PBEsol run on thallium manganese fluoride Tl2MnF6 (space group P-3m1) (remark: without LO-TO splitting) finished: highest Γ-point phonon frequency = 580 cm-1
SevenNet-l3i5+D3(BJ) (machine-learned potential) run on CCl3F3Si (space group C2/m), at 2 GPa (remark: without LO-TO splitting) finished: highest Γ-point phonon frequency = 1134 cm-1
EAM (force field) run on Pd5Pt4 (space group C2/m) (remark: without LO-TO splitting) finished: highest Γ-point phonon frequency = 204 cm-1
PBEsol run on scandium iron gallium germanide Sc2FeGa4Ge2 (space group I4/mmm) (remark: without LO-TO splitting) finished: highest Γ-point phonon frequency = 314 cm-1
MACE-MPA-0 (machine-learned potential) run on Ir-Rh-Fe-Cu compound IrRh2Fe3Cu2 (space group Fmmm) (remark: without LO-TO splitting) finished: highest Γ-point phonon frequency = 265 cm-1
rVV10 run on C14N2H6SeS (space group P1), at 3 GPa (remark: without LO-TO splitting) finished: highest Γ-point phonon frequency = 3185 cm-1
r²SCAN+D3(BJ) run on COS (space group R3m), at 0.5 GPa (remark: without LO-TO splitting) finished: highest Γ-point phonon frequency = 2053 cm-1 [measured: COS (R3m): highest zone-centre phonon 2004 cm⁻¹ (film, 65 K, infrared transmission at normal incidence)]
MACE-MPA-0+D3(BJ) (machine-learned potential) run on SrNiSeO6 (space group P312) (remark: without LO-TO splitting) finished: highest Γ-point phonon frequency = 649 cm-1
rVV10 run on B3N2As (space group R32) (remark: without LO-TO splitting) finished: highest Γ-point phonon frequency = 1220 cm-1
PET-MAD-S 1.6 (machine-learned potential) run on francium potassium sodium phosphide FrKNaP (space group P-3m1) (remark: without LO-TO splitting) finished: highest Γ-point phonon frequency = 198 cm-1
PET-OMAD-S (machine-learned potential) run on copper tin arsenide Cu2SnAs2 (space group I-42d) (remark: without LO-TO splitting) finished: highest Γ-point phonon frequency = 241 cm-1
PBEsol run on Ga4AlSb2As3 (space group Imm2) (remark: without LO-TO splitting) finished: highest Γ-point phonon frequency = 354 cm-1
MACE-MPA-0 (machine-learned potential) run on tungsten indium oxide WInO4 (space group Cmmm) (remark: doubtful: it relaxed to a cell whose proportions differ from the given one's by over 8%; without LO-TO splitting) finished: highest Γ-point phonon frequency = 753 cm-1
MACE-MPA-0 (machine-learned potential) run on Ta-Ir-Co compound TaIrCo4 (space group F-43m) (remark: without LO-TO splitting) finished: highest Γ-point phonon frequency = 291 cm-1
PBEsol run on Hf2Al2NbN5 (space group R-3m) (remark: without LO-TO splitting) finished: highest Γ-point phonon frequency = 725 cm-1
PET-OMat-S (machine-learned potential) run on Ni-Ag-Al compound NiAgAl2 (space group Fm-3m) (remark: without LO-TO splitting) finished: highest Γ-point phonon frequency = 260 cm-1
PET-MAD-S 1.6 (machine-learned potential) run on Zr3TiC2Ga2 (space group P3m1) (remark: without LO-TO splitting) finished: highest Γ-point phonon frequency = 583 cm-1
PBEsol run on platinum mercury fluoride PtHgF6 (space group R-3) (remark: without LO-TO splitting) finished: highest Γ-point phonon frequency = 579 cm-1
MACE-MPA-0 (machine-learned potential) run on indium gallium antimonide In5Ga2Sb7 (space group R3m) (remark: without LO-TO splitting) finished: highest Γ-point phonon frequency = 191 cm-1
PBEsol run on cobalt arsenide Co3As (space group Pm-3n) (remark: without LO-TO splitting) finished: highest Γ-point phonon frequency = 349 cm-1
SevenNet-0 (machine-learned potential) run on ruthenium vanadium oxide RuVO3 (space group R-3) (remark: without LO-TO splitting) finished: highest Γ-point phonon frequency = 512 cm-1
MACE-MPA-0 (machine-learned potential) run on Pb3ZrTiRuO9 (space group Amm2) (remark: without LO-TO splitting) finished: highest Γ-point phonon frequency = 738 cm-1
SevenNet-0+D3(BJ) (machine-learned potential) run on TiP2O6F2 (space group P-3) (remark: without LO-TO splitting) finished: highest Γ-point phonon frequency = 1068 cm-1
HSE06 run on Mo-W compound Mo2W5 (space group R-3m) (remark: without LO-TO splitting) finished: highest Γ-point phonon frequency = 250 cm-1